Calculations on LaCo2B2 (I4/mmm) with GGA-PBEsol yield a unit-cell edge length a of 3.559 Å, a length of lattice vector c of 10.11 Å, a density ρ of 7.218 g cm⁻³, an average nearest-neighbour interatomic distance of 2.183 Å and a shortest interatomic distance of 1.972 Å. In the lab, it shows a = 3.61, c = 10.2 Å (polycrystal, powder X-ray diffraction).
With GGA-PBE, we obtain for PtCu3 (Pm-3m) a unit-cell edge length a of 3.727 Å. In the lab, it shows a = 3.682 Å (ordered Cu3Au type).
Calculations on substitutional C on the N site (C_N) in InN (x_C = 25%) with r²SCAN yield a unit-cell edge length a of 3.546 Å, a length of lattice vector c of 5.871 Å, an average bond length at the dopant site (4 nearest neighbors) of 2.218 Å and a relative change in mean atomic volume of 2.165 %.
With GGA-PBE, we obtain for Ge3Si5 (C2/c) a unit-cell edge length a of 7.886 Å, a lattice parameter b of 11.15 Å and a length of lattice vector c of 8.818 Å.
Calculations on MoSSe (P-3m1) with PBE+D3(BJ) yield a unit-cell edge length a of 3.212 Å, a length of lattice vector c of 12.41 Å, a density ρ of 6.200 g cm⁻³, an average nearest-neighbour interatomic distance of 2.444 Å and an average interlayer spacing of 6.205 Å.
Calculations on Hg substituting for Mg (site 4 of 4) in MgS (P63mc) (1 in 24) with r²SCAN yield a unit-cell edge length a of 4.014 Å, a length of lattice vector c of 26.16 Å, an average bond length at the dopant site (4 nearest neighbors) of 2.561 Å and a relative change in mean atomic volume of 0.559 %.
Calculations on ZnTe with GGA-PBEsol yield a unit-cell edge length a of 6.069 Å. Experimentally, ZnTe (F-43m) has a = 6.102 Å (300 K).
Calculations on substitutional Ta on the Ti site (Ta_Ti) in rhombohedral BaTiO3 (sublattice concentration 1/7) with GGA-PBE yield a unit-cell edge length a of 5.727 Å, a length of lattice vector c of 7.018 Å, an average bond length at the dopant site (3 nearest neighbors) of 2.013 Å and a relative change in mean atomic volume of -1.388 %.
Calculations on Al substituting for Si in orthorhombic SiS2 (Ibam) (1 in 16) with r2SCAN+D3(BJ) yield a unit-cell edge length a of 5.414 Å, a lattice parameter b of 9.725 Å, a length of lattice vector c of 5.530 Å, an average bond length at the dopant site (4 nearest neighbors) of 2.244 Å and a relative change in mean atomic volume of -0.012 %.
Calculations on AuCuSn8 (C222) with GGA-PBE yield a unit-cell edge length a of 6.549 Å, a lattice parameter b of 11.83 Å, a length of lattice vector c of 6.585 Å, a density ρ of 7.878 g cm⁻³, an average nearest-neighbour interatomic distance of 2.823 Å and a shortest interatomic distance of 2.811 Å.
Calculations on substitutional Se on the N site (Se_N) (site 4 of 5) in Ta3Nb3CN5 (P4mm) (x_Se = 20%) with GGA-PBEsol yield a unit-cell edge length a of 3.076 Å, a length of lattice vector c of 15.23 Å, an average bond length at the dopant site (6 nearest neighbors) of 2.705 Å and a relative change in mean atomic volume of 13.36 %.
With GGA-PBE, we obtain for B27 FeB a unit-cell edge length a of 5.403 Å, a lattice parameter b of 2.947 Å, a length of lattice vector c of 3.991 Å, a density ρ of 6.966 g cm⁻³, an average nearest-neighbour interatomic distance of 1.964 Å and a shortest interatomic distance of 1.793 Å. Experiment gives it a = 5.51, b = 2.95, c = 4.06 Å (powder, room-temperature XRD, on the paper's own axes) and a density of 6.706 g/cm³ (X-ray).